{"compound": "mohite (dicopper tin trisulfide)", "system": "(010) surface, d_slab = 11.4 Å", "method": "r2SCAN+rVV10", "ionization potential [eV]": 5.08, "experiment": "Cu2SnS3 (Cc): ionisation energy 5.18 eV (powder, photoemission yield spectroscopy)"}
{"compound": "rhombohedral diyttrium triselenide", "space_group": "#166", "system": "two-dimensional crystal, thickness of 3 layers", "method": "HSE03", "ionization potential [eV]": 6.86}
{"compound": "trigonal ordered CdSe0.5Te0.5(11-20) slab", "space_group": "#156", "system": "d_slab = 6.8 Å", "method": "PBE", "ionization potential [eV]": 5.62}
{"compound": "monoclinic ordered WS0.25Se1.75", "space_group": "#8", "system": "two-dimensional crystal, thickness of 2 layers", "method": "SCAN", "remark": "doubtful", "ionization potential [eV]": 5.06}
{"compound": "YAgTe2", "space_group": "P-421m", "system": "(100) surface, 13.8 Å film", "method": "PBEsol", "ionization potential [eV]": 5.36}
{"compound": "monoclinic ordered In0.75Ga0.25P(010) slab", "space_group": "#8", "system": "d_slab = 6.1 Å", "method": "r2SCAN", "ionization potential [eV]": 5.72}
{"compound": "orthorhombic ordered Sn0.5Si0.5O2(010) slab", "space_group": "#65", "system": "d_slab = 9.7 Å", "method": "PBEsol", "ionization potential [eV]": 7.02}
{"compound": "corundum-type In2O3", "space_group": "R-3c", "system": "(0001) surface, 4.8 Å film", "method": "PBEsol+D3(BJ)", "ionization potential [eV]": 5.77, "experiment": "In2O3 (Ia-3): ionisation energy 8.15 eV"}
{"compound": "monoclinic HgCd2S2Se(010) slab", "space_group": "#8", "system": "d_slab = 6.2 Å", "method": "r2SCAN", "ionization potential [eV]": 5.90}
{"compound": "trigonal ordered CuIn0.5Al0.5O2(10-10) slab", "space_group": "#164", "system": "d_slab = 10.8 Å", "method": "r2SCAN+rVV10", "ionization potential [eV]": 4.88}
{"compound": "tetragonal ordered Ba0.5Sr0.5Hf0.5Zr0.5O3(100) slab", "space_group": "#82", "system": "d_slab = 5.9 Å", "method": "PBE", "ionization potential [eV]": 4.94}
{"compound": "InGaSSe", "space_group": "P3m1", "system": "sheet, 3 layers", "method": "HSE06@PBE", "remark": "doubtful", "ionization potential [eV]": 6.14}